DFT results

crystal & symmetry & case & functional & remark & result & lab value \\
\hline
tetragonal LaCuAuGe2 & I-4m2, #119 & - & r2SCAN & - & resistivity from phonons at 300 K (in the basal plane) 26.49 μΩ cm; resistivity from phonons at 300 K (along c) 27.22 μΩ cm; electron-phonon coupling constant λ 0.523; electrons' mean free path at 300 K 7.901 nm & - \\
trigonal PtTi2S3Se3 & P3m1, #156 & - & LDA & doubtful: it includes the strain energy of another functional's geometry & formation energy -1.00 eV per atom & - \\
cubic Sr2ZrAlO6 & Fm-3m, #225 & - & LDA & - & volume 12.0 Å³ per atom & - \\
Cs2Na2HgAs2 & R-3m & - & HSE06 & - & calculated smallest direct gap 1.290 eV & - \\
tetragonal Rb4OSe & P4/mmm, #123 & - & SevenNet-0 (machine-learned potential) & - & volume 36.1 Å³ per atom & - \\
cubic titanium aluminide & Fd-3m, #227 & - & r2SCAN & without LO-TO splitting & highest zone-center phonon frequency 293 cm⁻¹ & - \\
rhombohedral SnHfO3 & R3m, #160 & - & LDA & - & hole mass (harmonic mean over directions) 0.793 m_e; shear modulus (Hill average) 60.06 GPa; Young's modulus (Hill average) 158.2 GPa; elastic constant C11 267.9 GPa; elastic constant C12 136.3 GPa & - \\
cubic boron arsenide & - & biaxially strained by +2% in the (110) plane, cell otherwise fixed & PBEsol & without LO-TO splitting & highest zone-center phonon frequency 674 cm⁻¹ & unstrained BAs (zinc blende, F-43m): highest zone-centre phonon = 697.7 cm⁻¹ (single crystal, Raman spectroscopy) \\
trigonal K2ThBr6 & P-31m, #162 & - & MS-B86bl & doubtful & hole mass (harmonic mean over directions) 2.576 m_e & - \\
trigonal In4N3As & P3m1, #156 & - & HSE06 & - & volume 18.1 Å³ per atom & - \\
Zn2Al2Se5 & P-3m1 & - & TM & - & hole mass (harmonic mean over directions) 0.589 m_e & - \\
rhombohedral In5NAs3Sb & R3m, #160 & under 0.5 GPa & PBEsol & - & volume 26.4 Å³ per atom & - \\
monoclinic BiSbGeO5 & Cm, #8 & - & r2SCAN & - & mean electron effective mass 0.53 electron masses & - \\
tetragonal ordered Ba0.25Sr0.75NiSi & I4mm, #107 & - & vdW-DF-cx & - & density of states within about 0.4 eV of the Fermi level 0.685 states/eV per atom & - \\
tetragonal SrMg5N2Sb2 & I4/mmm, #139 & - & HSE06 & doubtful: it includes the strain energy of another functional's geometry & formation energy -0.68 eV per atom & - \\
monoclinic AgMnO2 & C2/m, #12 & - & optB86b-vdW+SOC & not the ground state & calculated band gap 0.00 eV & band gap = 1.43 eV (powder, indirect optical transition) \\
NaPbIrH6 & P3m1 & - & LDA & - & mean electron effective mass 0.65 electron masses & - \\
triclinic Ca3SnGe2Te6 & P1, #1 & - & PBEsol & - & density 5.293 g/cm³; mean distance to the nearest neighbour 2.934 Å; lattice constant a 6.226 Å; lattice constant b 7.594 Å; lattice constant c 8.741 Å; mean distance from Ge to its 3 nearest neighbours 2.851 Å & - \\
GaAl3SbAs3 & P3m1 & - & PET-OMat-S+D3(BJ) (machine-learned potential) & - & bulk modulus 65 GPa & - \\
hexagonal TiCo5 & P-62m, #189 & - & r2SCAN & doubtful & density of states within about 0.2 eV of the Fermi level 0.910 states/eV per atom; spin polarisation near the Fermi level -57.81 %; largest spin moment on one atom 1.549 μB & - \\
spinel hafnium(IV) nitride & - & - & DD-r²SCANH & - & calculated band gap 2.11 eV & Hf3N4 (I-43d): band gap = 2.05 eV (soft X-ray absorption and emission spectroscopy) \\
tetragonal silver tetraiodozincate & I-4, #82 & - & r2SCAN & - & density 5.211 g/cm³; mean distance to the nearest neighbour 2.693 Å; lattice constant a 6.310 Å; lattice constant c 12.63 Å; mean distance from the I site to its 3 nearest neighbours 2.777 Å & - \\
Cd2MgBeS2Se2 & Pm & - & PET-OMat-S (machine-learned potential) & - & shear modulus (Hill average) 19.33 GPa; Young's modulus (Hill average) 51.75 GPa; highest zone-centre vibration of the computed cell 515.0 cm⁻¹; energy of mixing from CdBeSSe and CdMgSSe in the Pmn21 structure 17.20 meV/atom; Poisson's ratio (Hill average) 0.339; longitudinal speed of sound in a polycrystal 4.356 km/s & - \\
BeAg2I4 & I-42m & - & PBEsol & - & mean electronic relative permittivity 4.805; long-wavelength refractive index (mean over directions) 2.192; birefringence (extraordinary less ordinary index) 0.005 & - \\